When trigonal Mg1 Pt2 Si2 Y1 (P-3m1, #164) is calculated with r²SCAN, the a is 4.218 angstrom, the lattice parameter c is 6.802 angstrom, the density is 8.867 g/cm³, the avg. NN distance rNN is 2.615 angstrom and the shortest interatomic distance is 2.435 angstrom. When Ru substituting for Rh in Mn3Rh2Se8 (C2/m) (1 in 4) is calculated with r²SCAN (remark: not the ground state; doubtful), the a is 12.55 angstrom, the cell length b is 7.301 angstrom, the lattice parameter c is 6.535 angstrom, the average bond length at the dopant site (6 nearest neighbors) is 2.508 angstrom and the relative change in volume per atom is -0.172 %. When Hf substituting for In (11-fold site) in Pt2In3 (P-3m1) (5.56% Hf) is calculated with r²SCAN, the a is 4.571 angstrom, the lattice parameter c is 5.582 angstrom, the average bond length at the dopant site (11 nearest neighbors) is 2.998 angstrom and the relative change in volume per atom is 0.406 %. When LiCdI3 (C2/m) is calculated with HSE06+D3, the a is 14.67 angstrom, the cell length b is 4.330 angstrom, the lattice parameter c is 12.00 angstrom, the density is 4.370 g/cm³, the avg. NN distance rNN is 2.805 angstrom and the angle between the a and c axes of the conventional cell is 93.93 °. When rhombohedral Ca1 Cl6 Ge1 Na2 (R3, #146) is calculated with HSE, the a is 6.975 angstrom and the lattice parameter c is 18.63 angstrom. We ran r²SCAN on orthorhombic NiGe and found that its a is 5.320 angstrom, its cell length b is 3.446 angstrom, its lattice parameter c is 5.798 angstrom, its density is 8.207 g/cm³, its avg. NN distance rNN is 2.324 angstrom and its mean separation ⟨d⟩ between nickel and its 10 closest neighbors is 2.560 angstrom. Experimentally, NiGe (Pnma) has a = 5.381, b = 3.428, c = 5.811 Å (diffraction, on the paper's own axes). When the point defect Zr_{Hf} (site 2 of 2) in hexagonal C2 Ga1 Ge1 Hf4 (P-6m2, #187) (1 in 16) is calculated with r²SCAN, the a is 3.294 angstrom, the lattice parameter c is 13.68 angstrom, the average bond length at the dopant site (3 nearest neighbors) is 2.309 angstrom and the relative change in volume per atom is 0.312 %. When the point defect Cl_{Te} in hexagonal Mo2 Se3 Te1 (P-6m2, #187) (1 in 6) is calculated with r²SCAN+D3(BJ), the a is 3.337 angstrom, the lattice parameter c is 26.52 angstrom, the average bond length at the dopant site (3 nearest neighbors) is 2.470 angstrom and the relative change in volume per atom is -1.374 %. We ran GGA-PBEsol on orthorhombic Co5 Ga6 Mn1 (Immm, #71) and found that its a is 3.995 angstrom, its cell length b is 5.808 angstrom and its lattice parameter c is 12.00 angstrom. When the point defect Sr_{Sc} in rhombohedral ScCuO2 (1 in 7) is calculated with r²SCAN, the a is 3.284 angstrom, the lattice parameter c is 17.09 angstrom, the average bond length at the dopant site (6 nearest neighbors) is 2.421 angstrom and the relative change in volume per atom is 4.662 %. When α-SrSiO3 (C2/c) is calculated with r²SCAN, the a is 12.35 angstrom, the cell length b is 7.152 angstrom, the lattice parameter c is 10.89 angstrom and the angle between the a and c axes of the conventional cell is 111.6 °. As measured, it has a = 12.305, b = 7.129, c = 10.861 Å (single crystal, single-crystal diffraction, on the paper's own axes). When triclinic Al1 In6 P5 Sb2 (P1, #1) is calculated with r²SCAN, the a is 4.254 angstrom, the cell length b is 7.356 angstrom and the lattice parameter c is 12.78 angstrom. We ran r²SCAN on Sc substituting for Ca (next to 12 Al and 4 Ca) in Ca3YAl8 (P3m1) (1 in 9) and found that its a is 5.612 angstrom, its lattice parameter c is 9.060 angstrom, its average bond length at the dopant site (16 nearest neighbors) is 3.277 angstrom and its relative change in volume per atom is -1.394 %. We ran r²SCAN on the point defect W_{Ti} in Ruddlesden-Popper Sr2TiO4 (I4/mmm, #139) (1 in 9) and found that its a is 3.908 angstrom, its lattice parameter c is 12.55 angstrom, its average bond length at the dopant site (6 nearest neighbors) is 1.943 angstrom and its relative change in volume per atom is 0.704 %. We ran r²SCAN on triclinic Cd1 S6 Se2 Zn7 (P1, #1) and found that its a is 3.892 angstrom, its cell length b is 6.774 angstrom and its lattice parameter c is 13.34 angstrom. We ran HSE on monoclinic Mg3 Se2 Te1 (Cc, #9) and found that its a is 7.491 angstrom, its cell length b is 12.99 angstrom and its lattice parameter c is 7.482 angstrom.